{"formula": "In1 O3 Sc1", "sg": "R3c, #161", "case": "at the lattice parameters of GaScO3", "xc": "DFT-HSE06", "calculated E_g^dir [eV]": 5.069}
{"formula": "Ba1 Bi2 Sn2", "sg": "P-3m1, #164", "xc": "PET-OMat-S (machine-learned potential)", "bulk elastic modulus [GPa]": 24}
{"formula": "Se2 Si1", "sg": "P3121, #152", "xc": "DFT (LDA)", "volume [Å3/atom]": 24.0, "observed": "Se2 Si1 (Ibam): volume 28.28 Å³/atom (diffraction)"}
{"formula": "Mg2CdZn3O6", "sg": "R3", "case": "+2.4% uniaxial strain along [0001], other dimensions held", "xc": "DFT-PBEsol", "strain energy E_s [meV atom⁻¹]": 3.744, "uniaxial stress σ (positive in tension) [GPa]": 4.059}
{"formula": "ordered In0.5Al0.5Sb", "sg": "P-4m2, #115", "xc": "revTPSS", "volume [Å3/atom]": 32.1}
{"formula": "Nb1 O6 Sr2 Zr1", "sg": "P4/mmm, #123", "xc": "BLYP", "volume [Å3/atom]": 14.4}
{"formula": "Ca1 O6 Sc2 Sn1", "sg": "R3, #146", "xc": "DFT-PBE", "conduction-band effective mass [m0]": 0.58}
{"formula": "Cd1 Mn5 S6", "sg": "C2/m, #12", "xc": "MACE-MPA-0 (machine-learned potential)", "remark": "not the ground state", "bulk elastic modulus [GPa]": 58}
{"formula": "C54-TiSi2", "xc": "DFT-PBE", "density of states within about 0.2 eV of the Fermi energy [states/eV per atom]": 0.362}
{"formula": "Fe1 Ga3 Lu2", "sg": "P63/mmc, #194", "xc": "DFT-PBE", "unit cell dimension a [angstrom]": 8.759, "c-axis lattice parameter [angstrom]": 6.700}
{"formula": "Al1 In1 O3", "sg": "R32, #155", "xc": "DFT-r2SCAN", "formation enthalpy [eV/atom]": -2.52}
{"formula": "ordered In0.75Ga0.25Te", "sg": "I422, #97", "case": "+1% isotropic strain within the (001) plane", "xc": "MACE-MPA-0 (machine-learned potential)", "strain energy E_s [meV atom⁻¹]": 0.807, "avg. in-plane stress (+ = tension) [GPa]": 0.392}